DFT results

formula & symmetry & functional & cell volume per atom [Å³/atom] & lab value \\
\hline
Cl₂FOP & Pnma & r²SCAN+rVV10 & 21.3 & - \\
cubic O₃SrV & Pm3̄m & r²SCAN & 11.3 & volume = 11.35 Å³/atom (diffraction) \\
rhombohedral cesium germanium iodide & - & r²SCAN & 44.6 & volume = 42.79 Å³/atom (293 K, diffraction) \\
LiEuN & P42/mmc & r²SCAN & 16.4 & - \\
lanthanum nickel manganite (La₂NiMnO₆) & Fm3̄m & r²SCAN & 11.4 & - \\
β-tin & I4₁/amd & r²SCAN & 27.6 & volume = 27.05 Å³/atom (diffraction) \\
LiMo₄Na₃O₁₂ & Im3̄m & r²SCAN & 11.5 & - \\